Simulation summary

bcc vanadium; MEAM (force field); mean atomic volume 13.9 Å³/atom [experimental value: volume = 13.86 Å³/atom (diffraction)]
Al2AsInP2 (P3m1, No. 156); PET-OMat-S (machine-learned potential); mean atomic volume 23.5 Å³/atom
antifluorite Rb2S (Fm-3m); PBE; mean atomic volume 40.0 Å³/atom [experimental value: volume = 37.31 Å³/atom (diffraction)]
rock-salt barium sulfide, +1.5% (111) biaxial strain; PET-OMat-S (machine-learned potential); mean atomic volume 34.2 Å³/atom [experimental value: unstrained BaS (Fm-3m): volume = 32.58 Å³/atom (diffraction)]
delta-TiCu (P4/mmm); PBEsol; mean atomic volume 13.7 Å³/atom [experimental value: volume = 14.08 Å³/atom (diffraction)]
AlRh2Zn (P4/mmm, No. 123); PET-OMAD-S (machine-learned potential); mean atomic volume 13.1 Å³/atom
zinc-blende AlP (F-43m), at 4.5 GPa; GFN1-xTB (tight binding); mean atomic volume 20.3 Å³/atom
Nowotny–Juza lithium zinc nitride; r²SCAN+D3(BJ); mean atomic volume 9.5 Å³/atom [experimental value: volume = 9.67 Å³/atom (diffraction)]